Calculated properties

| crystal | space group | system | theory | remark | result | observed |
|---|---|---|---|---|---|---|
| wolframite-type NiMoO4 | - | -0.8% [010] uniaxial strain | HSE06 hybrid DFT | - | lattice constant a 4.621 Å; lattice constant b 5.640 Å; lattice constant c 4.865 Å; density 5.726 g/cm³; mean distance to the nearest neighbour 1.850 Å; shortest distance from Ni to its first shell of neighbours 2.040 Å | - |
| tetragonal intermetallic CoGaAl | P42/mmc | +1% [001] uniaxial strain | r2SCAN meta-GGA | - | lattice constant a 4.069 Å; lattice constant c 5.289 Å; density 5.902 g/cm³; mean distance to the nearest neighbour 2.426 Å; shortest distance from Co to its first shell of neighbours 2.426 Å; longest distance from Co to its first shell of neighbours 2.645 Å | - |
| tetragonal cesium rubidium lithium telluride (CsRbLi2Te2) | P4mm | - | DFT (PBEsol) | - | lattice constant a 4.940 Å; lattice constant c 8.068 Å; density 4.111 g/cm³; mean distance to the nearest neighbour 3.130 Å | - |
| ZrNiGe4 | P4/mmm | -2% biaxial strain in the (001) plane | r2SCAN meta-GGA | - | lattice constant a 3.740 Å; lattice constant c 7.412 Å; density 7.052 g/cm³; mean distance to the nearest neighbour 2.510 Å; shortest distance from Ge to its first shell of neighbours 2.445 Å; longest distance from Ge to its first shell of neighbours 3.151 Å | - |
| orthorhombic intermetallic CoPd5 | Cmmm | - | r2SCAN meta-GGA | - | lattice constant a 3.850 Å; lattice constant b 11.63 Å; lattice constant c 3.880 Å; density 11.30 g/cm³; mean distance to the nearest neighbour 2.699 Å; shortest distance from Co to its first shell of neighbours 2.692 Å | - |
| Tl2PbBr4 | C2/m | -3.6% uniaxial strain along [100] | HSE06 hybrid DFT | - | lattice constant a 14.44 Å; mean distance to the nearest neighbour 3.117 Å; shortest distance from Br to its first shell of neighbours 3.002 Å; longest distance from Br to its first shell of neighbours 3.698 Å | - |
| triclinic C10H10Br2N2 | P-1 | under an applied pressure of 2 GPa | rVV10 | - | lattice constant a 6.469 Å; lattice constant b 6.836 Å; lattice constant c 6.846 Å; density 2.123 g/cm³; mean distance to the nearest neighbour 1.197 Å; shortest distance from C to its first shell of neighbours 1.084 Å | C10H10Br2N2 (P-1): a = 4.897, b = 7.654, c = 7.971 Å (single crystal, 293 K, single-crystal X-ray diffraction, on the paper's own axes) |
| hexagonal tungsten selenide (WSe2) | P-6m2 | - | HSE06+D3 | - | lattice constant a 3.266 Å; lattice constant c 20.29 Å; density 9.085 g/cm³; mean distance to the nearest neighbour 2.515 Å; shortest distance from W to its first shell of neighbours 2.514 Å; longest distance from W to its first shell of neighbours 2.515 Å | WSe2 (hexagonal, P63/mmc): density 9 g/cm³ |
| 1T-NbS2 | - | - | r2SCAN+D3(BJ) | - | lattice constant a 3.365 Å; lattice constant c 5.866 Å; density 4.534 g/cm³; mean distance to the nearest neighbour 2.471 Å; shortest distance from S to its first shell of neighbours 2.471 Å; longest distance from S to its first shell of neighbours 2.471 Å | NbS2 (P-3m1): a = 3.42, c = 5.938 Å (film, 293 K, synchrotron powder XRD); NbS2 (phase not stated): density 4.4 g/cm³ |
| tetragonal plutonium iridium silicide (PuIr2Si2) | P4/nmm | +2.25% [110] uniaxial strain | DFT (PBEsol) | not the ground state | lattice constant a 4.120 Å; lattice constant c 9.767 Å; density 13.72 g/cm³; mean distance to the nearest neighbour 2.529 Å; shortest distance from Si to its first shell of neighbours 2.365 Å; longest distance from Si to its first shell of neighbours 2.421 Å | - |
| tetragonal zirconium titanium molybdenum nitride (ZrTiMoN3) | I4mm | - | r2SCAN meta-GGA | - | lattice constant a 3.112 Å; lattice constant c 13.23 Å; density 7.183 g/cm³; mean distance to the nearest neighbour 2.122 Å | - |
| Zn2Ge2PAs3 | P1 | C2 order | r2SCAN meta-GGA | - | lattice constant a 5.606 Å; lattice constant b 5.626 Å; lattice constant c 6.805 Å; density 5.054 g/cm³; mean distance to the nearest neighbour 2.386 Å | - |
| triclinic vanadium tungsten oxide (V2WO8) | P1 | - | DFT (PBEsol) | - | lattice constant a 3.690 Å; lattice constant b 3.874 Å; lattice constant c 10.01 Å; density 4.883 g/cm³; mean distance to the nearest neighbour 1.727 Å | - |
| orthorhombic Ti5C4N | Immm | +0.75% isotropic strain within the (010) plane | r2SCAN meta-GGA | - | lattice constant a 3.075 Å; lattice constant b 4.292 Å; lattice constant c 15.38 Å; density 4.932 g/cm³; mean distance to the nearest neighbour 2.146 Å; shortest distance from N to its first shell of neighbours 2.146 Å | - |
| trigonal intermetallic Nb3Mn5Co3Zn | P3m1 | - | DFT (PBEsol) | - | lattice constant a 4.699 Å; lattice constant c 7.677 Å; density 9.000 g/cm³; mean distance to the nearest neighbour 2.439 Å | - |
| monoclinic intermetallic SrZn2Sn2 | P21/m | - | r2SCAN meta-GGA | - | lattice constant a 4.678 Å; lattice constant b 4.594 Å; lattice constant c 11.32 Å; density 6.226 g/cm³; mean distance to the nearest neighbour 2.848 Å; β of the conventional cell 90.96 ° | - |
| monoclinic CsKI2O6 | Pm | - | HSE06 hybrid DFT | - | lattice constant a 4.584 Å; lattice constant b 6.484 Å; lattice constant c 6.577 Å; density 4.434 g/cm³; mean distance to the nearest neighbour 2.051 Å; β of the conventional cell 91.52 ° | - |
| cubic Ne | Fm-3m | - | HSE06+D3 | doubtful: two programs disagree under rVV10 | lattice constant a 4.207 Å; density 1.801 g/cm³; mean distance to the nearest neighbour 2.975 Å | a = 4.429 Å (fcc (A1)); Ne (fcc, Fm-3m): density 1.51 g/cm³ (4 K) |
| InGa3Al4N8 | R3m | - | r2SCAN meta-GGA | - | lattice constant a 3.176 Å; lattice constant c 62.66 Å; density 4.952 g/cm³; mean distance to the nearest neighbour 1.915 Å | - |
| LiTiNO | Pmmn | - | DFT (PBEsol) | - | lattice constant a 2.948 Å; lattice constant b 4.049 Å; lattice constant c 6.011 Å; density 3.925 g/cm³; mean distance to the nearest neighbour 2.009 Å | - |
| orthorhombic barium mercury arsenide (Ba2HgAs2) | Cmc21 | - | HSE06 hybrid DFT | - | lattice constant a 4.607 Å; lattice constant b 17.47 Å; lattice constant c 8.112 Å; density 6.358 g/cm³; mean distance to the nearest neighbour 2.964 Å; shortest distance from Ba to its first shell of neighbours 3.202 Å | - |
| In3AlSn4 | Cmmm | - | DFT (PBEsol) | - | lattice constant a 4.164 Å; lattice constant b 4.775 Å; lattice constant c 20.18 Å; density 7.005 g/cm³; mean distance to the nearest neighbour 3.114 Å | - |
| rhombohedral intermetallic Ca2MnRh3 | R-3m | - | DFT (PBEsol) | - | lattice constant a 5.432 Å; lattice constant c 12.11 Å; density 7.146 g/cm³; mean distance to the nearest neighbour 2.694 Å | - |
| orthorhombic hafnium titanium nitride (Hf3TiN2) | Amm2 | -1% isotropic strain within the (001) plane | r2SCAN meta-GGA | - | lattice constant a 3.161 Å; lattice constant b 7.439 Å; lattice constant c 7.315 Å; density 11.80 g/cm³; mean distance to the nearest neighbour 2.157 Å; shortest distance from Ti to its first shell of neighbours 2.104 Å | - |
| M-fergusonite LuNbO4 | - | +3% isotropic strain within the (001) plane | DFT (PBEsol) | - | lattice constant a 7.150 Å; lattice constant b 11.10 Å; lattice constant c 5.061 Å; density 7.675 g/cm³; mean distance to the nearest neighbour 1.931 Å; shortest distance from Lu to its first shell of neighbours 2.270 Å | LuNbO4 (C2/c): a = 6.981, b = 10.827, c = 5.041 Å (single crystal, single-crystal X-ray diffraction, on the paper's own axes) |
| rhombohedral rhodium cobalt silicide (Rh4CoSi2) | R-3m | spin-parallel state | DFT (PBEsol) | - | lattice constant a 4.028 Å; lattice constant c 19.79 Å; density 9.440 g/cm³; mean distance to the nearest neighbour 2.434 Å | - |
| rhombohedral Pb3Sn2S3Te2 | R3m | - | DFT (PBEsol) | - | lattice constant a 4.281 Å; lattice constant c 52.29 Å; density 7.266 g/cm³; mean distance to the nearest neighbour 2.966 Å | - |
| monoclinic Hf4TeSe3 | C2 | - | r2SCAN meta-GGA | - | lattice constant a 5.102 Å; lattice constant b 12.51 Å; lattice constant c 5.101 Å; density 11.01 g/cm³; mean distance to the nearest neighbour 2.725 Å | - |
| trigonal Ga2TeSe | P-3m1 | under an applied pressure of 8 GPa | HSE06+D3 | - | lattice constant a 3.756 Å; lattice constant c 30.51 Å; density 6.166 g/cm³; mean distance to the nearest neighbour 2.434 Å; shortest distance from Se to its first shell of neighbours 2.432 Å; longest distance from Se to its first shell of neighbours 2.434 Å | - |
| laitakarite (Bi4Se3) | - | -1.2% [0001] uniaxial strain | r2SCAN+D3(BJ) | - | lattice constant a 4.281 Å; lattice constant c 40.30 Å; density 8.357 g/cm³; mean distance to the nearest neighbour 2.946 Å; shortest distance from Bi to its first shell of neighbours 2.885 Å; longest distance from Bi to its first shell of neighbours 3.082 Å | unstrained Bi4Se3 (hexagonal axes, R-3m): a = 4.27, c = 40 Å (single crystal, X-ray diffraction) |
| La2NiO4 | I4/mmm | - | r2SCAN meta-GGA | not the ground state | lattice constant a 3.885 Å; lattice constant c 12.49 Å; density 7.059 g/cm³; mean distance to the nearest neighbour 2.130 Å; shortest distance from Ni to its first shell of neighbours 1.942 Å; longest distance from Ni to its first shell of neighbours 1.942 Å | a = 3.869, c = 12.646 Å (diffraction); La2NiO4 (Fmmm): density 7.02 g/cm³ (powder, 298 K, from literature cell parameters, X-ray density) |
| orthorhombic intermetallic Mn3Ni5 | Cmmm | -2% [010] uniaxial strain | DFT (PBEsol) | - | lattice constant a 6.788 Å; lattice constant b 7.173 Å; lattice constant c 3.691 Å; density 8.467 g/cm³; mean distance to the nearest neighbour 2.447 Å; shortest distance from Ni to its first shell of neighbours 2.433 Å | - |